{"formula": "Fe4Mo3O14", "sg": "P42/mcm", "xc": "r2SCAN+U", "volume [Å³ per atom]": 11.1}
{"formula": "Li7SbTe2", "sg": "Imm2", "xc": "r²SCAN", "volume [Å³ per atom]": 21.0}
{"formula": "calciborite (calcium metaborate)", "sg": "Pccn", "xc": "r²SCAN", "volume [Å³ per atom]": 10.3, "measured": "volume = 10.35 Å³/atom (diffraction)"}
{"formula": "fluorite-type SnO2", "sg": "Fm-3m", "xc": "r2SCAN+rVV10", "volume [Å³ per atom]": 10.8, "measured": "SnO2 (P42/mnm): volume = 11.92 Å³/atom (diffraction)"}